Calculations on FeS (P4/nmm) with rev-vdW-DF2 (remark: doubtful) yield an energy relative to the P63/mmc phase of -179.3 meV per atom.
Calculations on cubic hafnium(IV) oxide (Fm-3m) with RPBE yield a hole effective mass (harmonic mean over directions) of 0.718 m_0.
With PET-OMat-S (machine-learned potential), we obtain for Cr2MoO9 (P-3m1) an atomic volume of 13.1 Å³ per atom.
Calculations on tungsten platinum rhenium sulfide (W2PtReS8) (P3m1) with r2SCAN+D3(BJ) (remark: doubtful: it includes the strain energy of another functional's geometry) yield a formation energy from the elements of -0.53 eV per atom.
With PBE, we obtain for lead tin titanium oxide (Pb2SnTiO6) (P4mm) an atomic volume of 13.8 Å³ per atom.
With r2SCAN, we obtain for Ga2Al2N2AsP (P2) ((001) biaxial strain, ε = +1.5%) a total energy per atom referenced to zero strain of 4.051 meV per atom and a mean biaxial stress (tension positive) of 2.715 GPa.
Calculations on lithium gallium nitride (I41/amd) with PBEsol yield a mass density of 2.904 g/cm^3, a mean nearest-neighbour (NN) spacing of 1.905 Å, an a-axis lattice constant of 7.162 Å, a c lattice constant of 10.57 Å and a mean distance d_avg of the 2 nearest atoms from the Ga site of 1.751 Å. Experiment gives Li3GaN2 (cubic, Ia-3) a density of 3.35 g/cm³ (experimental, not X-ray density).
With LDA, we obtain for B2NSb (P-6m2) an atomic volume of 14.9 Å³ per atom.
Calculations on zinc-blende InAs (F-43m) (+2.25% biaxial strain in the (110) plane, other dimensions held) with PBE (remark: without LO-TO splitting) yield a highest Γ-point phonon frequency of 191 cm^-1. Measurements on unstrained InAs (zinc blende, F-43m) find a highest zone-centre phonon of 217.3 cm⁻¹ (300 K, Raman).
Calculations on Al5Ga3 (C2/m) with PBEsol yield a formation energy from the elements of 0.02 eV per atom.
Calculations on Bi2FeAlO6 (P4/mmm) with MACE-MPA-0 (machine-learned potential) yield an elastic stiffness c44 of 96.88 GPa, an isotropic Poisson ratio (VRH) of 0.230, a polycrystalline longitudinal sound velocity of 5.434 km/s, a S-wave velocity of the polycrystalline material of 3.218 km/s and a Debye temperature Θ_D from the average sound velocity of 469.0 K.
Calculations on TiHfCN (R3m) (+0.5% [11-20] uniaxial strain) with rSCAN yield a density of electronic states g(E) within roughly 0.2 eV on either side of the Fermi level of 0.298 states/eV per atom and an average electron speed at the Fermi level of 6.662 10⁵ m/s.